First-principles data

[r2SCAN+D3(BJ)] cubic ruthenium tetraoxide, -2.4% biaxial strain in the (111) plane: energy relative to the unstrained cell = 2.820 meV/atom, mean in-plane stress, positive in tension = -1.079 GPa
[LDA] Nb₅P₆ (space group P6₃/mcm): density = 6.058 g/cm³, mean distance to the nearest neighbour = 2.475 Å, lattice constant a = 5.985 Å, lattice constant c = 11.49 Å, mean distance from the P site to its 5 nearest neighbours = 2.493 Å
[PBEsol] In₃GaS₄ (space group I422): lattice constant a = 7.532 Å, lattice constant c = 6.500 Å, density = 4.886 g/cm³, mean distance to the nearest neighbour = 2.671 Å
[RPBE] PbAl₂HfO₆ (space group P4/mmm) (remark: doubtful): hole mass (harmonic mean over directions) = 2.364 m_e
[PET-OMat-S (machine-learned potential)] tetragonal barium titanium oxide, at 5 GPa: volume = 12.9 Å³ per atom [expt.: BaTiO3 (P4mm) at ambient pressure: volume = 12.86 Å³/atom (diffraction)]
[SevenNet-0 (machine-learned potential)] rocksalt cadmium(II) sulfide (space group Fm3̄m) (remark: doubtful: it includes the strain energy of another functional's geometry): energy relative to the wurtzite structure = 128.5 meV/atom
[PBEsol] Fe₂Co₃Ni₃ (space group Pmmm): volume = 10.6 Å³ per atom
[LDA] InP (space group P-6m2): bulk modulus = 78 GPa [expt.: InP (cubic, F-43m): bulk modulus = 71 GPa]
[PBE] VNCl (space group Cmmm), at 6 GPa: lattice constant a = 6.274 Å, lattice constant b = 8.557 Å, lattice constant c = 2.955 Å, density = 4.203 g/cm³, mean distance to the nearest neighbour = 2.042 Å
[r²SCAN] MnHg (space group Pm3̄m): density of states within about 0.4 eV of the Fermi level = 0.430 states/eV per atom, largest spin moment on one atom = 3.965 μB [expt.: ordered moment = 3.7 μB (powder, for Mn, neutron diffraction)]
[PBEsol] B2 AlPd, +0.8% uniaxial strain along [110]: volume = 14.1 Å³ per atom
[PBEsol+D3(BJ)] Mg₂Cd₂P₂BrCl (space group C2) (remark: doubtful: it includes the strain energy of another functional's geometry): formation energy = -0.63 eV per atom
[LDA] WC-type molybdenum monophosphide: volume = 14.0 Å³ per atom [expt.: volume = 14.35 Å³/atom (diffraction)]
[PBE] Mg5ZnTe6 (space group P31m), on the lattice of ZnCd5Te6: hole mass (harmonic mean over directions) = 0.405 m_e
[AM05] CaY₂CrO₆ (space group R3̄), -1% biaxial strain in the (0001) plane: density of states within about 0.2 eV of the Fermi level = 0.562 states/eV per atom, spin polarisation near the Fermi level = 100 %, largest spin moment on one atom = 1.905 μB
[PBEsol] In₄GaAlN₆ (space group Cm): volume = 13.7 Å³ per atom
[PBEsol] Ge₃Si₃N₈ (space group C2), -1.6% biaxial strain in the (001) plane: energy relative to the unstrained cell = 8.331 meV/atom, mean in-plane stress, positive in tension = -8.071 GPa
[r2SCAN+D3(BJ)-ATM] Ga₃PBi₂ (space group Imm2): volume = 27.2 Å³ per atom
[PET-OMat-S (machine-learned potential)] LuRhCo (space group Imma), +1.5% biaxial strain in the (001) plane: energy relative to the unstrained cell = 3.677 meV/atom, mean in-plane stress, positive in tension = 2.397 GPa
[PBEsol] GaAs (gallium monoarsenide) (space group P6₃/mmc): density = 6.325 g/cm³, mean distance to the nearest neighbour = 2.669 Å, lattice constant a = 3.715 Å, lattice constant c = 6.355 Å, shortest distance from Ga to another atom = 2.669 Å [expt.: GaAs (cubic, F-43m): density = 5307 kg/m³ (single crystal)]
[GW (G0W0@PBE)] rocksalt common salt (space group Fm3̄m): calculated band gap = 8.14 eV [expt.: band gap = 8.97 eV]
[PBE+D3(BJ)] Mo₂VReS₈ (space group Pmm2), +2% biaxial strain in the (010) plane: longest distance from S to its first shell of neighbours = 2.422 Å, strain normal to the (010) plane = -0.317 %
[HSE06@PBE] B₂S₂Te (space group I4₁md): calculated band gap = 2.69 eV
[r²SCAN] HgBr (mercury monobromide) (space group I4/mmm), +1.6% uniaxial strain along [100], other dimensions held: mean electron effective mass = 0.36 electron masses